{"formula": "Pb₂SO₅", "sg": "C2/m", "case": "+1% (001) biaxial strain", "xc": "PW91", "theoretical minimum direct band gap [eV]": 3.232}
{"formula": "SrPbZr2O6", "sg": "Pmm2", "case": "+1.5% uniaxial strain along [010], other dimensions held", "xc": "PBEsol", "theoretical minimum direct band gap [eV]": 3.325}
{"formula": "BaSr2Sn3O9", "sg": "P-3m1", "xc": "HSE06@PBE", "theoretical minimum direct band gap [eV]": 3.221}
{"formula": "yttrium lutetium aluminum oxide (YLuAl₂O₆)", "sg": "P3̄m1", "xc": "revPBE", "theoretical minimum direct band gap [eV]": 4.084}
{"formula": "Sr2PbO4-type Cd₂SnO₄", "xc": "PBE0@PBE", "theoretical minimum direct band gap [eV]": 2.490}
{"formula": "Ge2SSe3", "sg": "C2", "case": "-1% biaxial strain in the (100) plane", "xc": "HSE06@PBE", "theoretical minimum direct band gap [eV]": 2.683}
{"formula": "sodium lanthanum hafnium oxide (NaLaHf₂O₆)", "sg": "Fm3̄m", "case": "under an applied pressure of 12 GPa", "xc": "HSE06", "theoretical minimum direct band gap [eV]": 4.732}
{"formula": "lanthanum silver tungsten oxide (LaAgW₂O₈)", "sg": "C2/m", "case": "-3% (001) biaxial strain", "xc": "PW91", "theoretical minimum direct band gap [eV]": 2.902}
{"formula": "NaLiTaNbO6", "sg": "R3", "case": "+3.6% uniaxial strain along [0001]", "xc": "HSE06@PBE", "theoretical minimum direct band gap [eV]": 6.246}
{"formula": "GeO₂", "sg": "I4₁/amd", "measured": "GeO2 (rutile, P42/mnm): band gap 4.6 eV", "xc": "PBE+U", "theoretical minimum direct band gap [eV]": 2.985}
{"formula": "α-quartz-type AlPO₄", "case": "-2.4% (112̄0) biaxial strain", "xc": "PBE0@PBE", "theoretical minimum direct band gap [eV]": 8.705}
{"formula": "CuAlCl4", "sg": "P-42c", "measured": "optical gap 4.3 eV (powder, diffuse reflectance edge)", "xc": "PBEsol0", "theoretical minimum direct band gap [eV]": 5.297}
{"formula": "Cu₂BiSbS₄", "sg": "P2₁/m", "case": "under uniaxial strain of +2.4% in the [010] direction", "xc": "PBE0", "theoretical minimum direct band gap [eV]": 2.159}
{"formula": "ScGe₂SbS₅", "sg": "P3m1", "xc": "r²SCANh", "theoretical minimum direct band gap [eV]": 1.251}
{"formula": "InSb₃Se₃Te₃", "sg": "Cm", "case": "lattice parameters set to BiSb₃Se₃Te₃ values", "xc": "PBE+D3(BJ)", "theoretical minimum direct band gap [eV]": 0.526}
{"formula": "In₄Al₄P₄Sb₃As", "sg": "R3m", "case": "-1% (0001) biaxial strain", "xc": "HSE06@PBE", "theoretical minimum direct band gap [eV]": 0.826}
{"formula": "double perovskite Ba₂ZnMoO₆", "xc": "PBEsol", "theoretical minimum direct band gap [eV]": 2.403}
{"formula": "lead zirconium titanium oxide (Pb₃ZrTi₂O₉)", "sg": "P4mm", "xc": "PBEsol+U", "theoretical minimum direct band gap [eV]": 2.810}
{"formula": "A-type Sc₂O₃", "measured": "Sc2O3 (Ia-3): optical gap 5.65 eV (polycrystal, Tauc analysis of the UV absorption edge)", "xc": "optB88-vdW", "theoretical minimum direct band gap [eV]": 3.838}
{"formula": "Ca₂TiSiO₆", "sg": "P4/mmm", "case": "under uniaxial strain of -0.75% in the [001] direction", "xc": "PW91", "theoretical minimum direct band gap [eV]": 2.310}
{"formula": "Al₂GaP₂As", "sg": "P3m1", "xc": "HSE06+D3(BJ)", "theoretical minimum direct band gap [eV]": 2.608}
{"formula": "GaAlN₂O₈", "sg": "C2", "case": "+0.8% (001) biaxial strain", "xc": "mBJ", "theoretical minimum direct band gap [eV]": 6.875}
{"formula": "CdZnSi₂O₆", "sg": "R3", "case": "under uniaxial strain of +3% in the [11̄00] direction", "xc": "PBE0", "theoretical minimum direct band gap [eV]": 5.627}
{"formula": "Ge₃SiO₈", "sg": "R3̄", "case": "+2.4% (0001) biaxial strain", "xc": "HSE06", "theoretical minimum direct band gap [eV]": 2.848}
{"formula": "Al3InN4", "sg": "I4/mmm", "xc": "PBEsol", "theoretical minimum direct band gap [eV]": 3.208}
{"formula": "NaLaS2", "sg": "R-3m", "case": "at 4.5 GPa", "xc": "PBE0@PBE", "theoretical minimum direct band gap [eV]": 4.376}
{"formula": "copper indium gallium oxide (Cu₂InGaO₄)", "sg": "P2/m", "xc": "PBEsol+D3(BJ)", "theoretical minimum direct band gap [eV]": 0.750}
{"formula": "sodium nickel oxide (Na₂NiO₂)", "sg": "Immm", "case": "under uniaxial strain of +3% in the [100] direction", "xc": "B3LYP", "theoretical minimum direct band gap [eV]": 3.902}
{"formula": "cadmium tin oxide (CdSnO₂)", "sg": "P4mm", "xc": "HSE06@PBE", "remark": "doubtful: the step to a band edge, which was taken from another method's bands, may not hold here", "theoretical minimum direct band gap [eV]": 1.403}
{"formula": "chalcopyrite MgSiAs2", "sg": "I-42d", "measured": "band gap 1.83 eV", "xc": "PBEsol", "theoretical minimum direct band gap [eV]": 1.168}
{"formula": "B4 ZnO", "case": "under uniaxial strain of +2.4% in the [0001] direction", "measured": "unstrained ZnO (P63mc): band gap 3.28 eV (powder, 300 K, photoluminescence)", "xc": "GW (G0W0@PBEsol)", "theoretical minimum direct band gap [eV]": 1.776}
{"formula": "lanthanum yttrium oxide (LaYO₃)", "sg": "P3m1", "case": "under an applied pressure of 10 GPa", "xc": "GW (G0W0@PBE)", "theoretical minimum direct band gap [eV]": 6.179}